1. LaNd3Zr4O14 (space group R-3m): GGA-PBEsol lattice constant a 7.512 Å, lattice constant c 18.45 Å, density 6.410 g/cm³, mean distance to the nearest neighbour 2.144 Å, shortest distance from O to its first shell of neighbours 2.085 Å, longest distance from O to its first shell of neighbours 2.359 Å
2. TaPtSe4 (space group C2/m): PBE+D3(BJ) lattice constant a 13.08 Å, lattice constant b 3.617 Å, lattice constant c 6.246 Å, density 8.832 g/cm³, mean distance to the nearest neighbour 2.557 Å, β of the conventional cell 118.3 °
3. ordered Sn0.375Ge0.375Si0.25 (space group Pmm2): GGA-PBEsol lattice constant a 4.175 Å, lattice constant b 4.211 Å, lattice constant c 11.95 Å, density 4.982 g/cm³, mean distance to the nearest neighbour 2.537 Å
4. ordered PbS0.8Se0.2 (space group I4/mmm): DFT-LDA lattice constant a 4.168 Å, lattice constant c 29.45 Å, density 8.068 g/cm³, mean distance to the nearest neighbour 2.921 Å, shortest distance from Pb to its first shell of neighbours 2.904 Å, longest distance from Pb to its first shell of neighbours 3.011 Å
5. HMnO2 (space group P21/c), -1.5% [100] uniaxial strain: DFT-LDA lattice constant a 4.962 Å, lattice constant b 4.745 Å, lattice constant c 5.042 Å, density 5.363 g/cm³, mean distance to the nearest neighbour 1.365 Å, shortest distance from O to its first shell of neighbours 1.163 Å [measured: unstrained HMnO2 (manganite, P21/c): density = 4.3 g/cm³ (specific gravity)]
6. Lu2RhCoC2 (space group Pmmm), +0.75% (100) biaxial strain: GGA-PBEsol lattice constant a 3.545 Å, lattice constant b 3.800 Å, lattice constant c 6.484 Å, density 10.19 g/cm³, mean distance to the nearest neighbour 2.033 Å, shortest distance from Lu to its first shell of neighbours 2.425 Å
7. ordered Ge0.4Si0.6 (space group R-3m): GGA-PBEsol lattice constant a 3.903 Å, lattice constant c 47.81 Å, density 3.624 g/cm³, mean distance to the nearest neighbour 2.382 Å
8. Cu2ZnSnO4 (space group P-3m1): GGA-PBEsol lattice constant a 3.247 Å, lattice constant c 11.44 Å, density 5.962 g/cm³, mean distance to the nearest neighbour 1.886 Å, shortest distance from O to its first shell of neighbours 1.761 Å, longest distance from O to its first shell of neighbours 1.875 Å
9. Ca3InCoO6 (space group R-3c): PBE+U lattice constant a 9.199 Å, lattice constant c 10.94 Å
10. Rb2InFeO4 (space group P21/m): PBE+U lattice constant a 6.015 Å, lattice constant b 5.986 Å, lattice constant c 8.307 Å, β of the conventional cell 91.80 °
11. ordered PtGe0.25Si0.75 (space group Pm), +0.5% (010) biaxial strain: GGA-PBEsol lattice constant a 5.656 Å, lattice constant b 3.601 Å, lattice constant c 6.002 Å, density 12.73 g/cm³, mean distance to the nearest neighbour 2.433 Å, shortest distance from Ge to its first shell of neighbours 2.508 Å
12. ordered Cd0.75Mg0.25Se0.75Te0.25 (space group P3m1): GGA-PBEsol lattice constant a 4.364 Å, lattice constant c 14.24 Å, density 5.135 g/cm³, mean distance to the nearest neighbour 2.636 Å, shortest distance from Te to its first shell of neighbours 2.733 Å, longest distance from Te to its first shell of neighbours 2.804 Å
13. ordered PbZr0.5Ti0.5O3 (space group I4/m), +1.6% (001) biaxial strain: GGA-PBEsol lattice constant a 5.745 Å, lattice constant c 8.025 Å, density 8.143 g/cm³, mean distance to the nearest neighbour 2.118 Å, shortest distance from Zr to its first shell of neighbours 2.071 Å, longest distance from Zr to its first shell of neighbours 2.111 Å
14. ordered TlGaS0.75Se1.25 (space group P3m1): PBE+D3(BJ) lattice constant a 3.878 Å, lattice constant c 32.31 Å, density 6.265 g/cm³, mean distance to the nearest neighbour 2.557 Å, shortest distance from Se to its first shell of neighbours 2.513 Å, longest distance from Se to its first shell of neighbours 2.681 Å
15. TiNbSi4 (space group Amm2): GGA-PBEsol lattice constant a 3.577 Å, lattice constant b 3.524 Å, lattice constant c 13.58 Å, density 4.912 g/cm³, mean distance to the nearest neighbour 2.502 Å, shortest distance from Ti to its first shell of neighbours 2.565 Å
16. HfZrTi2Nb2N6 (space group P3m1): GGA-PBEsol lattice constant a 3.090 Å, lattice constant c 30.37 Å, density 8.404 g/cm³, mean distance to the nearest neighbour 2.168 Å, shortest distance from Ti to its first shell of neighbours 2.109 Å, longest distance from Ti to its first shell of neighbours 2.175 Å
17. Cs2AgGaCl6 (space group P4/mmm), pressurized to 3 GPa: GGA-PBEsol lattice constant a 4.950 Å, lattice constant c 9.997 Å, density 4.448 g/cm³, mean distance to the nearest neighbour 2.610 Å, shortest distance from Ag to its first shell of neighbours 2.475 Å, longest distance from Ag to its first shell of neighbours 2.475 Å
18. RuCoIrPtSi8 (space group Pmm2), -1.2% biaxial strain in the (001) plane: GGA-PBEsol lattice constant a 3.808 Å, lattice constant b 5.860 Å, lattice constant c 7.790 Å, density 7.374 g/cm³, mean distance to the nearest neighbour 2.356 Å, shortest distance from Pt to its first shell of neighbours 2.478 Å
19. Ba5Ta2V2O15 (space group P-3m1): PBE+U lattice constant a 5.741 Å, lattice constant c 11.83 Å
20. Sr13Co2Al12 (space group C2/m): GGA-PBE lattice constant a 16.18 Å, lattice constant b 10.30 Å, lattice constant c 10.03 Å, β of the conventional cell 109.2 °
21. NaCuFeO2 (space group Pnma): PBE+U lattice constant a 6.491 Å, lattice constant b 3.158 Å, lattice constant c 12.26 Å
22. CdSnMgO3 (space group P4mm): PBE+D3(BJ) lattice constant a 3.964 Å, lattice constant c 10.79 Å, density 5.945 g/cm³, mean distance to the nearest neighbour 2.126 Å, shortest distance from O to its first shell of neighbours 1.986 Å, longest distance from O to its first shell of neighbours 2.287 Å
23. Lu2Sc2Si3 (space group P-6m2), at 6 GPa: GGA-PBEsol lattice constant a 4.384 Å, lattice constant c 9.531 Å, density 5.486 g/cm³, mean distance to the nearest neighbour 2.556 Å, shortest distance from Si to its first shell of neighbours 2.396 Å, longest distance from Si to its first shell of neighbours 2.620 Å
24. PtPd2Cd (space group C2/m), +2.25% (100) biaxial strain: GGA-PBEsol lattice constant a 9.024 Å, lattice constant b 2.897 Å, lattice constant c 4.988 Å, density 13.49 g/cm³, mean distance to the nearest neighbour 2.754 Å, shortest distance from Pt to its first shell of neighbours 2.744 Å
25. ordered GeSe0.5Te0.5 (space group Cm), -0.75% [010] uniaxial strain: r²SCAN lattice constant a 13.72 Å, lattice constant b 4.029 Å, lattice constant c 11.98 Å, density 5.614 g/cm³, mean distance to the nearest neighbour 2.659 Å, shortest distance from Te to its first shell of neighbours 2.771 Å
26. YSc2In2N5 (space group Imm2), -2% biaxial strain in the (001) plane: r²SCAN lattice constant a 3.219 Å, lattice constant b 4.587 Å, lattice constant c 16.54 Å, density 6.506 g/cm³, mean distance to the nearest neighbour 2.271 Å, shortest distance from Sc to its first shell of neighbours 2.250 Å
27. ordered In0.5Ga0.5AlO3 (space group Cm): GGA-PBEsol lattice constant a 12.32 Å, lattice constant b 3.069 Å, lattice constant c 5.894 Å, density 5.123 g/cm³, mean distance to the nearest neighbour 1.850 Å, β of the conventional cell 103.3 °
28. AuTe2I (space group Pmma), +1.5% (010) biaxial strain: r²SCAN lattice constant a 13.18 Å, lattice constant b 4.061 Å, lattice constant c 4.877 Å, density 7.365 g/cm³, mean distance to the nearest neighbour 2.902 Å, shortest distance from Au to its first shell of neighbours 2.712 Å [measured: AuTe2I (Pmma): a = 12.579, b = 4.056, c = 4.741 Å (diffraction, on the paper's own axes)]
29. ordered HgS0.8Te0.2 (space group I-4m2): GGA-PBEsol lattice constant a 4.269 Å, lattice constant c 29.86 Å, density 7.684 g/cm³, mean distance to the nearest neighbour 2.585 Å
30. HfZrN (space group Cmmm), pressurized to 16 GPa: GGA-PBEsol lattice constant a 7.306 Å, lattice constant b 7.419 Å, lattice constant c 3.179 Å, density 10.94 g/cm³, mean distance to the nearest neighbour 2.170 Å, shortest distance from Zr to its first shell of neighbours 2.187 Å
31. Al6Sb5As (space group Pm), -3% [100] uniaxial strain: GGA-PBEsol lattice constant a 7.230 Å, lattice constant b 4.357 Å, lattice constant c 10.59 Å, density 4.210 g/cm³, mean distance to the nearest neighbour 2.585 Å, shortest distance from Al to its first shell of neighbours 2.482 Å
32. rhombohedral CsGeBr3 (space group R3m), -2% biaxial strain in the (0001) plane: GGA-PBE lattice constant a 7.885 Å, density 3.863 g/cm³, mean distance to the nearest neighbour 2.840 Å, shortest distance from Ge to its first shell of neighbours 2.562 Å, longest distance from Ge to its first shell of neighbours 2.562 Å [measured: unstrained CsGeBr3 (R3m): a = 7.899, c = 9.998 Å (powder X-ray diffraction)]